Computed values

Compound  Space group  Case  Method  Remark  Result  experiment
BiTeS  C2/m, No. 12  neutral vacant sulfur site (VS)  r2SCAN+rVV10  -  change of the net moment by a vacancy 0.00 μB  -
NiMg$_{16}$Sr$_7$O$_{24}$  P1, No. 1  -  PBE0  -  volume 12.1 Å³ per atom  -
GaAlN2  I-42d  -  RPBE  -  adsorption energy of H by RPBE -0.15 eV  -
RaIr2O6  P-31m  -  r²SCAN  without spin-orbit coupling  calculated band gap 0.13 eV  -
CrIn$_8$Mg$_7$F$_{40}$  P-1, No. 2  (111) face  r²SCAN  -  surface energy 0.84 J/m²  -
Au$_7$Ag$_3$  C2/m, No. 12  -  r²SCAN  -  shear modulus 25 GPa; Young's modulus 71 GPa  -
Zr$_3$GaTe$_3$  P2$_1$/m, No. 11  -  PBEsol  -  calculated band gap 0.00 eV  -
ZnCa$_2$O$_3$  C2/c, No. 15  -  r²SCAN  -  calculated band gap 3.27 eV  -
Mn$_2$Na$_3$SbO$_6$  C2/m, No. 12  (131) face  r²SCAN  with the H2O split  adsorption energy of H2O on a metal or metalloid ion -0.77 eV; adsorption energy of CO on a metal or metalloid ion less that of H2O 0.56 eV  -
SnGa$_5$La$_3$O$_{14}$  P321, No. 150  -  r2SCAN+rVV10  -  volume 13.2 Å³ per atom  volume 13.19 Å³/atom (diffraction)
Hf2Ni  I4/mcm  -  LDA  -  density 13.81 g/cm³; energy above competing phases -13 meV/atom; states at Fermi level 0.96 per eV per atom  -
In$_2$Eu  P6$_3$/mmc, No. 194  -  r²SCAN  -  shear modulus 35 GPa; Young's modulus 82 GPa  -
Sb$_2$AsS$_2$  C2/m, No. 12  -  r2SCAN+D4  -  magnetic moment 0.00 μB per atom  -
rhombohedral CrLaO₃  R3̄c, #167  neutral oxygen vacancy (V_O)  r²SCAN  -  change of the net moment by a vacancy 0.00 μB  -
CaC2O4  Pmna  -  HSE06  -  calculated band gap 4.93 eV  -
CuHg8As8P7  Cm  -  r2SCAN+rVV10  -  density 7.48 g/cm³; energy above competing phases 137 meV/atom; cohesive energy 2.37 eV/atom; states at Fermi level 0.23 per eV per atom  -
Ga7AlP8  F-43m  Mn on Ga's site  the study of a defect in HSE06 (with r2SCAN's lattice and size correction)  -  defect's acceptor level by HSE06, above the valence-band top 0.46 eV; defect's deepest level by HSE06, from the nearer band edge 0.46 eV  -
Ba3Rh7B2  R-3m  -  r²SCAN  -  volume 17.5 Å³ per atom  -
ZrFe4Al  F-43m  (100) surface  r²SCAN  -  work function 4.37 eV  -
AlSiCN  P3m1  interstitial Li  the study of a defect (r2SCAN, against HSE06's band edges)  -  defect's formation energy in mid-gap, under the growth that favours it 1.82 eV; interstitial's formation energy in mid-gap, from its element 1.65 eV  -
ordered BaSr$_{0.875}$Ca$_{0.125}$BiInO$_6$  P1, No. 1  (11-1) face  r²SCAN  -  surface energy 1.17 J/m²  -
Al$_3$Pr$_4$Si  Pmm2, No. 25  -  r²SCAN  4f moments left out  magnetic moment 0.00 μB per atom  -
Zr$_3$GeN  Cmcm, No. 63  (130) face  r²SCAN  on (130), next to Zr  barrier to splitting adsorbed H2O in r2SCAN 0.27 eV; energy of H2O's fragments side by side in r2SCAN -2.68 eV; transition-state energy for splitting H2O in r2SCAN -0.654 eV  -
RbScO2  R-3m  -  r²SCAN  -  density 4.60 g/cm³; energy above competing phases -22 meV/atom; cohesive energy 5.53 eV/atom  -
LuNaO$_2$  R-3m, No. 166  -  HSE06  -  calculated band gap 5.69 eV  -
La2CoIrO6  P21/c  (011) surface  r²SCAN  -  surface energy 1.34 J/m²  -
AlLiGeS$_4$  I-4, No. 82  (110) face  r2SCAN+rVV10  -  surface energy 0.77 J/m²  -
Al$_5$C$_3$N  P6$_3$/mmc, No. 194  -  r²SCAN  -  static dielectric constant 17.4  -
CdNi  Fd-3m, No. 227  -  r²SCAN  -  magnetic moment 0.23 μB per atom  -
GaMgAgSe$_3$  Cm, No. 8  -  r²SCAN  -  bulk modulus 53 GPa  -
gamma-WFe$_2$O$_6$  -  (010) face, on: cation  r2SCAN+U  -  adsorption energy of H2O on a metal or metalloid ion -1.07 eV  -
Hg$_3$AgCl$_8$  P-1, No. 2  -  HSE06  -  calculated band gap 1.64 eV  -